DFT results

According to r²SCAN, In3Ga3P5As [P3m1] has a mean electron effective mass of 0.14 electron masses.
According to vdW-DF2, Sn5PbSi4Ge2 [P1] (remark: doubtful: it includes the strain energy of another functional's geometry) has an energy of mixing from Sn3Si2Ge and Pb3Si2Ge in the Imm2 structure of 9.942 meV/atom.
According to r²SCAN, C15 ZrCr2 [Fd-3m] has a volume of 15 Å³ per atom. When it is measured, the volume is 15.65 Å³/atom (diffraction).
At the PBEsol level, ordered Ga₀.₇₅Al₀.₂₅P [R3m, #160] (uniaxial [0001] strain of -2.4%) shows a volume of 20 Å³ per atom.
According to HSE06, Au₂LaCa [Fm3̄m, #225] has a volume of 26 Å³ per atom.
At the WC level, Cu₃GaSc₂O₆ [C2/m, #12] (remark: doubtful: it includes the strain energy of another functional's geometry) shows a formation energy of -2.0 eV per atom.
According to PET-MAD-S 1.6 (machine-learned potential), PbZnP₂ [I4̄2d, #122] has a lowest optical phonon at the zone centre (negative if imaginary) of 63.66 cm⁻¹.
At the LDA level, L12 SnPd₃ ((111) in-plane biaxial strain of +1.5%) shows a computed band gap of 0.0 eV.
According to PBEsol, CdZn6S7 [R3m] (+3.6% shear strain between [11-20] and [0001]) (remark: without LO-TO splitting) has a highest zone-center phonon frequency of 344 cm⁻¹.
At the r²SCAN level, AlBNP [P3m1, #156] (pressurized to 20 GPa) shows a lattice constant a of 3.060 Å, a lattice constant c of 5.140 Å, a density of 3.297 g/cm³, a mean distance to the nearest neighbour of 1.725 Å, a shortest distance from P to its first shell of neighbours of 1.915 Å and a longest distance from P to its first shell of neighbours of 1.915 Å.
According to r²SCAN, AlLuIn₂Se₂S₄ [P1, #1] has a formation energy of -1.2 eV per atom.
At the r²SCAN level, wolframite-type scandium niobate [P2/c, #13] (uniaxial [001] strain of -1%) shows an energy relative to the unstrained cell of 0.788 meV/atom and a uniaxial stress, positive in tension of -2.168 GPa.
According to LDA+SOC, SrCuAlSi2 [I-4m2] (remark: doubtful: it includes the strain energy of another functional's geometry) has a formation energy of -0.4 eV per atom.
At the PBEsol level, GaIrMgSr [R3m, #160] (at the lattice parameters of SrMgNiGa) shows a resistivity from phonons at 300 K (in the basal plane) of 26.04 μΩ cm, a resistivity from phonons at 300 K (along c) of 243.5 μΩ cm, an electron-phonon coupling constant λ of 0.668 and an electrons' mean free path at 300 K of 4.554 nm.
According to r²SCAN, HgF₂ (mercury(II) fluoride) [Pnma, #62] (remark: without LO-TO splitting) has a highest zone-center phonon frequency of 384 cm⁻¹.
According to HSE06, AuLaO₃ [R3̄c, #167] has a volume of 14 Å³ per atom. Measurements on AuLaO3 (Pbcm) find a volume of 15.02 Å³/atom (diffraction).
At the r²SCAN level, Y2ScInN4 [Pmmm] (at 2.5 GPa) shows a volume of 13 Å³ per atom.
At the SevenNet-l3i5+D3(BJ) (machine-learned potential) level, Al₄NAs₂Sb [I4̄, #82] shows an elastic constant C44 of 44.46 GPa, a Poisson's ratio (Hill average) of 0.354, a longitudinal speed of sound in a polycrystal of 5.850 km/s, a transverse speed of sound in a polycrystal of 2.781 km/s and an elastic Debye temperature of 342.5 K.
According to HSE06, CdMgSi₂Sb₂As₂ [C2, #5] has a density of 4.547 g/cm³, a mean distance to the nearest neighbour of 2.504 Å, a lattice constant a of 8.650 Å, a lattice constant b of 11.38 Å, a lattice constant c of 6.057 Å and a β of the conventional cell of 134.1 °.
According to PBEsol, ZrTe₂ (zirconium ditelluride) [P2₁/m, #11] has a bulk modulus of 54 GPa.
At the PBEsol level, CuNiIr [P3m1, #156] shows a formation energy of 0.1 eV per atom.
According to PBEsol, C54 titanium disilicide has a density of states within about 0.2 eV of the Fermi level of 0.367 states/eV per atom, a Drude plasma energy (mean over directions) of 5.156 eV and a resistivity times mean free path, ρλ (mean over directions) of 12.12 10⁻¹⁶ Ω m². When it is measured, the plasma energy is 4.2 eV (Drude fit to optical constants).
At the HSE06 level, Ba2TaO4 [I4/mmm] (at 2 GPa) shows a volume of 16 Å³ per atom.
At the HSE06 level, Al₃WTi₂ [R3̄m, #166] shows a computed band gap of 0.0 eV.